DFT results

LaThPd₆ (P4/mmm, #123)
functional: r²SCAN
volume: 18.5 Å³ per atom

BaCu₂Al₃ (Cmcm, #63)
functional: r2SCAN+rVV10
volume: 18.9 Å³ per atom

Sr₁₆SnV₇O₃₂ (C2/m, #12)
functional: HSEsol
volume: 13.0 Å³ per atom

hexagonal InGaO₃
functional: r2SCAN+rVV10
volume: 11.5 Å³ per atom
experiment: volume = 11.42 Å³/atom (diffraction)